Simulation summary

TaNb2Mo (Immm) / vdW-DF3-opt1 / volume 17.0 Å³/atom
trigonal CaIn₂Ga₂ (P-3m1, no. 164) / PBEsol / volume 24.6 Å³/atom
rhombohedral MgHfN₂ (R-3m, no. 166) / LDA / volume 10.9 Å³/atom
CaSc2ZrO6 (R3), at 2.5 GPa / PET-MAD-S 1.6 (machine-learned potential) / volume 12.3 Å³/atom
monoclinic MgPt₂Ni (C2/m, no. 12) / PBEsol / volume 13.9 Å³/atom
tetragonal TiVGe (P4/nmm, no. 129) / r2SCAN / volume 15.0 Å³/atom
tetragonal AgMg₂InO₄ (I-42m, no. 121) / SevenNet-0+D3(BJ) (machine-learned potential) / volume 14.1 Å³/atom
caesium silver bismuth bromide double perovskite / PBEsol / volume 35.0 Å³/atom
rhombohedral boron monoselenide (R-3m, no. 166) / optB88-vdW / volume 16.6 Å³/atom
tetragonal CaRu₂Zn₂B (P4/mmm, no. 123) / vdW-DF-cx / volume 15.7 Å³/atom
tetragonal TbRu₂B₂ (I4/mmm, no. 139), -0.5% [110] uniaxial strain / PBEsol / volume 13.8 Å³/atom
cubic PtPb₂ (Fm-3m, no. 225) / PET-MAD-S 1.6 (machine-learned potential) / volume 25.8 Å³/atom
cubic TiAgCu₄ (F-43m, no. 216) / r2SCAN / volume 13.2 Å³/atom
orthorhombic Ba₃CaTe₄ (Cmmm, no. 65), (001) plane strained biaxially by +2% / PET-MAD-S 1.6+D3(BJ) (machine-learned potential) / volume 41.1 Å³/atom
orthorhombic In₂GaN₃ (Cmc2₁, no. 36) / GFN1-xTB (tight binding) / volume 15.7 Å³/atom
ICl3 (P-1), at 6 GPa / PET-OMAD-S+D3(BJ) (machine-learned potential) / volume 22.3 Å³/atom [experimental value: ICl3 (P-1) at ambient pressure: volume 29.24 Å³/atom (123 K, diffraction)]
tetragonal LiBaN (P4₂/mmc, no. 131) / r2SCAN / volume 20.5 Å³/atom
orthorhombic TaNb₃Mo₄ (Pmmm, no. 47), -0.8% [010] uniaxial strain / PBEsol / volume 16.3 Å³/atom
hexagonal nickel monoboride (P6₃/mmc, no. 194) / r2SCAN / volume 8.4 Å³/atom [experimental value: NiB (Cmcm): volume 8.02 Å³/atom (diffraction)]
tetragonal NaMgSb (P4/nmm, no. 129) / PBEsol / volume 27.0 Å³/atom [experimental value: volume 27.57 Å³/atom (diffraction)]
Mg2SeTe (R3m) / PET-MAD-S 1.6+D3(BJ) (machine-learned potential) / volume 29.3 Å³/atom
orthorhombic AgPS (Pnma, no. 62) / PBEsol / volume 20.1 Å³/atom
tetragonal gallium mononitride (P4₂/mnm, no. 136) / r2SCAN / volume 12.0 Å³/atom [experimental value: GaN (P63mc): volume 11.52 Å³/atom (diffraction)]
MgAg2SiS4 (I-4) / r2SCAN / volume 21.6 Å³/atom